Calculated properties

LaTaN$_{2}$O (Pbcm, orthorhombic) was studied in TM (remark: doubtful: it includes the strain energy of another functional's geometry), where its enthalpy of formation equals -2.09 eV atom⁻¹.
RhNi$_{3}$Si$_{2}$ (Pmc2$_{1}$, orthorhombic) was studied in LDA (remark: doubtful: it includes the strain energy of another functional's geometry), where its enthalpy of formation equals -0.70 eV atom⁻¹.
K2RhF6 (P-3m1) was studied in OFR2 (remark: doubtful: it includes the strain energy of another functional's geometry), where its enthalpy of formation equals -2.25 eV atom⁻¹.
BaWN$_{3}$ (C2/m, monoclinic) was studied in HSE06, where its enthalpy of formation equals -0.60 eV atom⁻¹.
Within LDA, Ca$_{2}$Pd$_{2}$In (C2/c, monoclinic) (remark: doubtful: it includes the strain energy of another functional's geometry) is found to have an enthalpy of formation of -0.74 eV atom⁻¹.
Within LDA, Bi$_{2}$Ge$_{2}$O$_{7}$ (C2/m, monoclinic) (remark: doubtful: it includes the strain energy of another functional's geometry) is found to have an enthalpy of formation of -1.76 eV atom⁻¹.
TaMo$_{2}$ (P4/mmm, tetragonal) was studied in vdW-DF3-opt1 (remark: doubtful: it includes the strain energy of another functional's geometry), where its enthalpy of formation equals -0.15 eV atom⁻¹.
Fe$_{2}$Ir (Cmcm, orthorhombic) was studied in PBEsol (remark: not the ground state; doubtful), where its enthalpy of formation equals -0.06 eV atom⁻¹.
Within PET-OMat-S (machine-learned potential), an ultrathin sheet of TiSTe (P2/m, monoclinic) (1L nanosheet) (remark: doubtful: it includes the strain energy of another functional's geometry) is found to have an enthalpy of formation of -1.00 eV atom⁻¹.
Within PET-OMAD-S (machine-learned potential), hexagonal Cd₃SSeTe (P6₃mc, hexagonal) is found to have an enthalpy of formation of -0.49 eV atom⁻¹.
Within r2SCAN, beta-TiCu$_{4}$ is found to have an enthalpy of formation of -0.09 eV atom⁻¹. When TiCu4 (Pnma) is measured, the formation enthalpy is -27.65 kJ/mol (calorimetry).
Within vdW-DF, corundum-type V$_{2}$O$_{3}$ (remark: doubtful: it includes the strain energy of another functional's geometry) is found to have an enthalpy of formation of -2.48 eV atom⁻¹. Experiment gives it a formation enthalpy of -296 kcal/mol (298 K).
TiHfZrTaSe$_{8}$ (Cm, monoclinic) was studied in r²SCAN+D3(BJ), where its enthalpy of formation equals -1.32 eV atom⁻¹.
Within optPBE-vdW, La$_{2}$PSe (C2/c, monoclinic) (remark: doubtful: it includes the strain energy of another functional's geometry) is found to have an enthalpy of formation of -1.92 eV atom⁻¹.
AuInSn$_{2}$ (R3m, rhombohedral) was studied in PBEsol, where its enthalpy of formation equals -0.08 eV atom⁻¹.
In$_{4}$Se$_{3}$S$_{2}$ (C2/m, monoclinic) was studied in optB86b-vdW (remark: doubtful: it includes the strain energy of another functional's geometry), where its enthalpy of formation equals -0.53 eV atom⁻¹.